Simulation summary

When Sr$_{2}$RuH$_{6}$ in No. 225 is calculated with SevenNet-0 (machine-learned potential), the V/N is 12.3 Å3/atom. Measurements on it find a volume of 12.19 Å³/atom (diffraction).

We ran DFT (r2SCAN) on a neutral S vacancy (next to 1 Co and 3 Cr) in CuCoCr4S8 in F-43m (28-atom cell) and found that its electronic DOS in a window of about ±0.4 eV centered on the Fermi energy is 0.222 states/eV per atom, its spin polarization near the Fermi level is 48.23 %, its cell spin magnetic moment is 29.63 μB and its maximum site-projected spin moment is 2.937 μB.

When Li$_{2}$MgIn(1 1 0) in No. 225 (11.7 Å slab) is calculated with DFT (PBEsol), the E$_{vac}$ − E$_{F}$ is 3.79 eV.

We ran DFT (PBEsol) on FeCo$_{2}$Ni(11$\bar{2}$0) in No. 160 (7.4 Å slab) and found that its specific surface energy is 2.79 J/m^2.

We ran DFT (r2SCAN) on B$_{2}$NP in No. 26 and found that its calculated E$_{gap}$ is 1.19 eV.

We ran r2SCAN+SOC on HfCuZn in No. 189 (remark: doubtful: it includes the strain energy of another functional's geometry) and found that its formation energy from the elements is -0.25 eV per atom.

When the (010) surface of Cs2PbZn2S4 in C2/m (4.0 Å film) is calculated with DFT (PBEsol), the electron affinity is 2.29 eV.

When Br$_\text{Te}$ (site 2 of 2) in Pt$_{3}$Se$_{4}$Te$_{2}$ in No. 146 (1 in every 8 substituted) is calculated with r2SCAN+D3(BJ), the electronic DOS in a window of about ±0.4 eV centered on the Fermi energy is 0.319 states/eV per atom.

We ran PET-OMAD-S (machine-learned potential) on SrCaPtAu in No. 216 and found that its lowest ω$_{opt}$(Γ) (< 0 if imaginary) is 49.19 cm^-1.

When an ultrathin sheet of MgVI$_{4}$ is calculated with hybrid DFT (HSE06), the calculated largest energy gap near the Fermi level is 3.538 eV, the calculated E$_{LUMO}$ − E$_{HOMO}$ is 3.538 eV and the maximum site-projected spin moment is 2.823 μB.

We ran PBEsol+U on the (001) surface of MgV2O6 in C2/c (8.1 Å film) and found that its E$_{vac}$ − E$_{VBM}$ is 7.95 eV.

When ScV$_{2}$(1 1 0) in No. 139 (6.7 Å slab) is calculated with DFT (LDA), the E$_{vac}$ − E$_{F}$ is 4.23 eV.

When In6Ga2NAs7 in P1 is calculated with PET-OMat-S (machine-learned potential), the longitudinal sound speed in the polycrystalline material is 3.756 km/s, the isotropic aggregate V$_{S}$ is 2.028 km/s and the Θ$_{D}$ (elastic) is 233.9 K.

We ran optB88-vdW on ScHfIr$_{2}$(1 1 0) in No. 123 (11.0 Å slab) and found that its electronic DOS in a window of about ±0.2 eV centered on the Fermi energy is 0.691 states/eV per atom.

We ran DFT (r2SCAN) on neutral v$_\text{Te}$ (site 3 of 4) in CdZn$_{7}$Se$_{2}$Te$_{6}$ in No. 25 (periodic cell with 32 atoms) and found that its calculated largest energy gap near the Fermi level is 0.963 eV and its calculated E$_{LUMO}$ − E$_{HOMO}$ is 0.963 eV.

We ran hybrid DFT (HSE06) on Lu$_\text{Sc}$ in Sc$_{2}$MoSi$_{2}$ in No. 127 (1 in every 12 substituted) and found that its electronic DOS in a window of about ±0.4 eV centered on the Fermi energy is 0.420 states/eV per atom.

When a sheet of Zr3TaTe8 in R-3m (1 layer) is calculated with DFT (LDA) (remark: doubtful: it includes the strain energy of another functional's geometry), the formation energy from the elements is -0.65 eV per atom.

We ran r2SCAN+D3(BJ) on a neutral Cu interstitial in Cd6SSe2Te3 in Pmm2 (24-atom cell) and found that its calculated largest energy gap near the Fermi level is 0.722 eV and its calculated E$_{LUMO}$ − E$_{HOMO}$ is 0.000 eV.

We ran HSE12s on neutral V_Al (site 1 of 2) in LiHAlPO5 in No. 2 (36 atoms/cell) and found that its calculated largest energy gap near the Fermi level is 5.693 eV, its calculated E$_{LUMO}$ − E$_{HOMO}$ is 0.515 eV and its cell spin magnetic moment is 3 μB.

We ran TM on Co$_\text{Pt}$ in Y$_{2}$PtSi$_{3}$ in No. 191 (1 in every 4 substituted) and found that its energy of substitution is 1.20 eV.

We ran DFT (LDA) on ordered Hf$_{0.75}$Ti$_{0.25}$O$_{2}$ in No. 71 and found that its V/N is 11.6 Å3/atom.

When an ultrathin sheet of InSiTeS$_{2}$ is calculated with DFT (PBEsol), the E$_{vac}$ − E$_{VBM}$ is 5.80 eV.

When Sr$_{3}$Au$_{2}$Sn(1 1 0) in No. 123 (5.4 Å slab) is calculated with DFT (r2SCAN), the calculated E$_{gap}$ is 0.00 eV.

We ran hybrid DFT (HSE06) on a (0001)-cut slab of Co (thickness ≈ 10 Å, Rh substituted for the outermost Co) and found that its net magnetization is 1.38 Bohr magnetons per atom.

When Cd$_\text{Y}$ in Y$_{2}$BiO$_{2}$ in No. 139 (10% Cd-doped) is calculated with hybrid DFT (HSE06), the electronic DOS in a window of about ±0.4 eV centered on the Fermi energy is 0.117 states/eV per atom.

We ran PET-OMat-S (machine-learned potential) on MgGa$_{2}$GeN$_{4}$ in No. 121 (remark: without LO-TO splitting) and found that its maximum zone-center phonon frequency (no LO-TO splitting) is 679 cm^-1.

When MgMnPd14 in P4/mmm is calculated with PBEsol+DMFT, the largest lasting magnetic moment of any d shell in the paramagnetic regime is 4.076 μB and the instantaneous d-shell moment (maximum over sites) is 4.150 μB.

When BaNiO3 in No. 186 is calculated with DD-r2SCANH, the calculated largest energy gap near the Fermi level is 3.534 eV and the calculated E$_{LUMO}$ − E$_{HOMO}$ is 3.534 eV.

We ran PBEsol+DMFT on Co2AuTe4 in I41/amd and found that its largest lasting magnetic moment of any d shell in the paramagnetic regime is 0.054 μB and its instantaneous d-shell moment (maximum over sites) is 1.321 μB.

When Ti$_{3}$S$_{2}$SeTe$_{3}$ in No. 146 is calculated with r2SCAN+D3(BJ), the electronic DOS in a window of about ±0.4 eV centered on the Fermi energy is 0.460 states/eV per atom.

When neutral v$_\text{Pd}$ in PtPd in No. 187 (periodic cell with 36 atoms) is calculated with DFT (r2SCAN), the electronic DOS in a window of about ±0.4 eV centered on the Fermi energy is 1.587 states/eV per atom.

When a neutral In vacancy (site 2 of 2) in Zr12In3Ga in P4/mmm (32-atom cell) is calculated with DFT (LDA), the electronic DOS in a window of about ±0.4 eV centered on the Fermi energy is 1.029 states/eV per atom.